First-principles data

Task: estimate the r2SCAN+rVV10 result for ICl2 (P1).
Answer: calculated least direct gap with spin-orbit coupling 1.82 eV

Task: estimate the r2SCAN+rVV10 result for CsPbI2F (P4/mmm).
Answer: calculated least direct gap with spin-orbit coupling 0.85 eV

Q: What does r2SCAN+rVV10 give for Ag3Bi3TiSe8 (R-3m)?
A: The calculated least direct gap with spin-orbit coupling is 0.39 eV.

Task: estimate the r2SCAN+rVV10 result for K2HgGeCl6 (R3).
Answer: calculated least direct gap with spin-orbit coupling 1.98 eV

Task: estimate the r2SCAN result for CaHf(AsO₄)₂ (I4̄m2, No. 119).
Answer: calculated least direct gap with spin-orbit coupling 4.44 eV

Q: What does r2SCAN give for CsHgAsO₄ (P2₁/m, No. 11)?
A: The calculated least direct gap with spin-orbit coupling is 2.19 eV.

Q: What does r2SCAN give for Ca₅TaN₅ (Pbcm, No. 57)?
A: The calculated least direct gap with spin-orbit coupling is 2.03 eV.

Task: estimate the r2SCAN result for CaSn₂F₆ (C2/c, No. 15).
Answer: calculated least direct gap with spin-orbit coupling 3.99 eV

Task: estimate the r2SCAN result for YAg₂SbS₄ (P2/m, No. 10).
Answer: calculated least direct gap with spin-orbit coupling 1.17 eV

Q: What does r2SCAN give for TlAgSeO₄ (I4̄, No. 82)?
A: The calculated least direct gap with spin-orbit coupling is 3.07 eV.

Q: What does r2SCAN+rVV10 give for C₅H₅CuIN₃O₂ (P2₁/c, No. 14)?
A: The calculated least direct gap with spin-orbit coupling is 0.95 eV.

Task: estimate the r2SCAN+rVV10 result for YAgTe₂ (C2, No. 5).
Answer: calculated least direct gap with spin-orbit coupling 1.32 eV

Task: estimate the r2SCAN+rVV10 result for Ag₃PaCl₈ (C222, No. 21).
Answer: calculated least direct gap with spin-orbit coupling 1.13 eV

Q: What does r2SCAN give for Rb₂Pb(OH)₆ (R3̄, No. 148)?
A: The calculated least direct gap with spin-orbit coupling is 2.80 eV.

Q: What does r2SCAN give for K₂Te₂O₅ (P2₁/c, No. 14)?
A: The calculated least direct gap with spin-orbit coupling is 3.95 eV.

Q: What does r2SCAN+rVV10 give for NaYTe₂ (R3̄m, No. 166)?
A: The calculated least direct gap with spin-orbit coupling is 2.20 eV.

Q: What does r2SCAN give for ordered Na₀.₅Li₁.₅ThSe₃ (C2/m, No. 12)?
A: The calculated least direct gap with spin-orbit coupling is 1.99 eV.

Task: estimate the r2SCAN+rVV10 result for TlSbP2Se6 (P21).
Answer: calculated least direct gap with spin-orbit coupling 1.65 eV
In experiments on it, the band gap is 1.68 eV (powder, diffuse reflectance).

Task: estimate the r2SCAN+rVV10 result for NaTl₂CdCl₅ (Cmc2₁, No. 36).
Answer: calculated least direct gap with spin-orbit coupling 3.22 eV

Q: What does r2SCAN+rVV10 give for K₃Ac₂BiS₆ (C2/m, No. 12)?
A: The calculated least direct gap with spin-orbit coupling is 2.78 eV.

Q: What does r2SCAN+rVV10 give for AgBiSe₂ (P3̄m1, No. 164)?
A: The calculated least direct gap with spin-orbit coupling is 0.78 eV.

Task: estimate the r2SCAN result for BiAsO₄ (I4₁/amd, No. 141).
Answer: calculated least direct gap with spin-orbit coupling 3.31 eV

Q: What does r2SCAN give for SrSb₂B₄O₁₂ (C2/c, No. 15)?
A: The calculated least direct gap with spin-orbit coupling is 4.55 eV.

Task: estimate the r2SCAN+rVV10 result for Li₂Pb₃ZrSe₆ (C2/m, No. 12).
Answer: calculated least direct gap with spin-orbit coupling 0.96 eV